With SCAN+rVV10, we obtain for LaZnPTe [R-3m] (remark: doubtful: the gap is so narrow that the bands may be crossed or inverted) a calculated smallest valence-to-conduction band gap at the same k-point of 0.127 eV.
With HSE06 hybrid DFT, we obtain for Ge4 Lu1 Ti1 Zr4 [P4/m] a volume per atom of 19.3 Å3/atom.
Calculations on Cl2 Po1 [P4/mmm] (started as Pmmm) with DFT (PBEsol) yield an E_f of -0.33 eV atom⁻¹.
Calculations on C8 Nb3 Si5 [P3m1] with optPBE-vdW yield a D(E) averaged from about 0.4 eV below to about 0.4 eV above EF of 0.366 states/eV per atom.
With MS-B86bl, we obtain for Cr1 Os1 W1 [Imma] a D(E) averaged from about 0.2 eV below to about 0.2 eV above EF of 0.835 states/eV per atom.
With HSE06 hybrid DFT, we obtain for a freestanding sheet of S2 Ti1 an E_vac − E_CBM of 5.45 eV.
Calculations on C1 Fe2 La1 Si2 Y1 [Cm] (-1.2% uniaxial strain along [010]) with r2SCAN meta-GGA yield a D(E) averaged from about 0.2 eV below to about 0.2 eV above EF of 0.413 states/eV per atom, a strain energy of 1.484 meV atom⁻¹ and a tension-positive uniaxial stress of -2.309 GPa.
Experimentally, unstrained Mn3Sn (hexagonal kagome, antiferromagnetic, P63/mmc) has a bulk modulus of 64.5 GPa (single crystal, 300 K, resonant ultrasound spectroscopy). Calculations on Mn3Sn [Pm-3n] (on the lattice of V3Sn) with PET-OMat-S (machine-learned potential) yield an incompressibility of 59 GPa.
With HSE06+D3(BJ), we obtain for Hf1 S6 V1 Zr1 [Cm] (spins alternating (001) planes) a maximum local spin moment of 1.111 μB.
Calculations on ordered HgMn₃S₃.₅Se₀.₅ [P3m1] with HSE06 hybrid DFT (remark: not the ground state; doubtful: it includes the strain energy of another functional's geometry) yield an E_f of -0.90 eV atom⁻¹.
Calculations on HfZr2Pt4Ge4 [Immm] (at 4 GPa) with HSE06 hybrid DFT yield a calculated energy gap of 0.00 eV.
With DFT (PBEsol), we obtain for Cd3Hg2S3Te2 [I-4m2] a volume per atom of 28.6 Å3/atom.
Calculations on C4H4BI3N2 [P-1] with optPBE-vdW (remark: doubtful: it includes the strain energy of another functional's geometry) yield an E_f of -0.17 eV atom⁻¹.
With HSEsol, we obtain for β-NaN₃ a CBM effective mass of 1.35 m0.
Calculations on CrCu2ZnN [P4/mmm] (-4.5% biaxial strain in the (001) plane) with DFT (PBEsol) yield a D(E) averaged from about 0.2 eV below to about 0.2 eV above EF of 0.515 states/eV per atom, a spin polarisation near the Fermi level of 41.46 %, a maximum local spin moment of 1.243 μB, an E_MAE (easy axis > 0) of -0.015 meV atom⁻¹, a MAE per unit volume (positive for easy-axis anisotropy) of -0.228 MJ/m³ and a local orbital moment on the most magnetic species of -0.009 μB.
Experiment gives unstrained ZnS (8H, P63mc) a band gap of 3.83 eV. With r2SCAN meta-GGA, we obtain for 8H-ZnS (+2.4% biaxial strain in the (11-20) plane, other dimensions held) a calculated energy gap of 2.43 eV.